ZnSnSe2 in Pmmn, no. 59 by DFT (LDA) -> volume 24.6 Å³/atom
AlS in P6_3/mmc, no. 194, under an applied pressure of 1.5 GPa by PET-OMAD-S+D3(BJ) (machine-learned potential) -> volume 19.6 Å³/atom
rhombohedral ScF3 in R-3c, no. 167 by DFT-PBEsol -> volume 16.2 Å³/atom [experiment: ScF3 (Pm-3m): volume 16.15 Å³/atom (300 K, diffraction)]
GeSeTe in P2_1/m, no. 11 by rVV10 -> volume 28.7 Å³/atom
Al2In3AsSb4 in R3m, no. 160, under an applied pressure of 1.5 GPa by SevenNet-l3i5 (machine-learned potential) -> volume 31.6 Å³/atom
Bi2MgO6 in P-31m, no. 162 by hybrid DFT (HSE06) -> volume 12.8 Å³/atom
ω-Fe by PET-OMat-S (machine-learned potential) -> volume 10.7 Å³/atom [experiment: Fe (Im-3m): volume 11.64 Å³/atom (10 K, diffraction)]
La2TiInO6 in R-3 by SevenNet-0+D3(BJ) (machine-learned potential) -> volume 13.3 Å³/atom
LuHBrI in P63mc by HSE06+D3 -> volume 23.7 Å³/atom
Al2AuZr2 in P4/mbm, no. 127 by EAM (force field) -> volume 20.3 Å³/atom
Sn2La4Ca2ON in I4/mmm, no. 139 by hybrid DFT (HSE06) -> volume 25.2 Å³/atom
IrBaAs2 in R-3m, no. 166 by hybrid DFT (HSE06) -> volume 22.4 Å³/atom
Ti2S in P63/mmc by optB86b-vdW -> volume 15.8 Å³/atom [experiment: Ti2S (Pnnm): volume 14.72 Å³/atom (diffraction)]
CdI2-type VI2, -1.5% uniaxial strain parallel to [1-100] by r2SCAN+D3(BJ) -> volume 32.1 Å³/atom
Zn3MgO4 in I-42m, no. 121, -0.5% uniaxial strain parallel to [100] by PET-OMat-S+D3(BJ) (machine-learned potential) -> volume 12.1 Å³/atom
Ca5B3O9F in Cm, no. 8, +1.5% uniaxial strain parallel to [010] by MACE-MPA-0 (machine-learned potential) -> volume 13.1 Å³/atom [experiment: unstrained Ca5B3O9F (Cm): volume 12.59 Å³/atom (diffraction)]
InGa3AlP5 in R3m by hybrid DFT (HSE06) -> volume 21.5 Å³/atom
Ga5InBP7 in R3m, no. 160 by hybrid DFT (HSE06) -> volume 19.9 Å³/atom
ZnCd2S2Te in I-4m2, no. 119 by SevenNet-l3i5 (machine-learned potential) -> volume 27.0 Å³/atom
Rh10RuFe in C2/m, no. 12 by vdW-DF2 (remark: not the ground state) -> volume 15.1 Å³/atom
W4C3 in Cmmm, no. 65 by DFT-PBEsol -> volume 11.1 Å³/atom
fergusonite TaYO4 in C2/c, no. 15 by DFT (r2SCAN) -> volume 12.3 Å³/atom [experiment: TaYO4 (P2/c): volume 12.25 Å³/atom (diffraction)]
CrK2OCl5 in Cm, no. 8 by DFT-PBEsol -> volume 25.7 Å³/atom
GaS in C2/m by HSE06+D3(BJ) -> volume 20.9 Å³/atom [experiment: GaS (P63/mmc): volume 21.57 Å³/atom (diffraction)]